compound  space group  system  theory  remark  result  experimental value
ZnB4Sn  Pmmm  -  PW91  -  density of states within about 0.2 eV of the Fermi level 0.208 states/eV per atom  -
cubic barium zirconate  -  [110] axis strained uniaxially by -1.6%  vdW-DF-cx  doubtful  hole mass (harmonic mean over directions) 1.181 m_e  -
germanium dioxide  Pccn  +3% (001) biaxial strain  r2SCAN meta-GGA  -  volume 16.3 Å³ per atom  unstrained GeO2 (P42/mnm): volume = 9.23 Å³/atom (diffraction)
germanium selenide  -  atomically thin sheet, +3% in-plane biaxial strain  DFT (PBEsol)  -  energy relative to the unstrained cell 12.98 meV/atom; mean in-plane stress, positive in tension 1.714 N/m  -
IrCu  R-3m  starting from the CuPt-type structure  r2SCAN meta-GGA  -  density of states within about 0.2 eV of the Fermi level 1.105 states/eV per atom; mean Fermi velocity 3.834 10⁵ m/s  -
InGaAl4N6  Cm  -  rSCAN  -  mean electron mass 0.27 electron masses  -
ordered Mg0.75Cd0.25F2  Cmcm  -  GLLB-SC  -  computed band gap 9.33 eV  -
Heusler TiCo2Sn  -  -  DFT (PBE)  -  lowest optical phonon at the zone centre (negative if imaginary) 194.4 cm⁻¹  -
AgLaO2  R-3m  -  DFT (PBEsol)  -  density 7.655 g/cm³; mean distance to the nearest neighbour 2.458 Å; lattice constant a 3.715 Å; lattice constant c 15.18 Å; mean distance from the Ag site to its 6 nearest neighbours 2.561 Å  -
ordered Ge0.875Si0.125  Pmn2_1  -  r2SCANh  -  computed band gap 0.71 eV  -
K4SbVO6  P3  -  DFT (PBE)  -  volume 18.0 Å³ per atom  -
LaIn2Sn  P4/mmm  -  DFT (PBE)  doubtful: the k-mesh, or the interpolation on it, may be too coarse  density of states within about 0.2 eV of the Fermi level 0.654 states/eV per atom; mean Fermi velocity 4.830 10⁵ m/s  -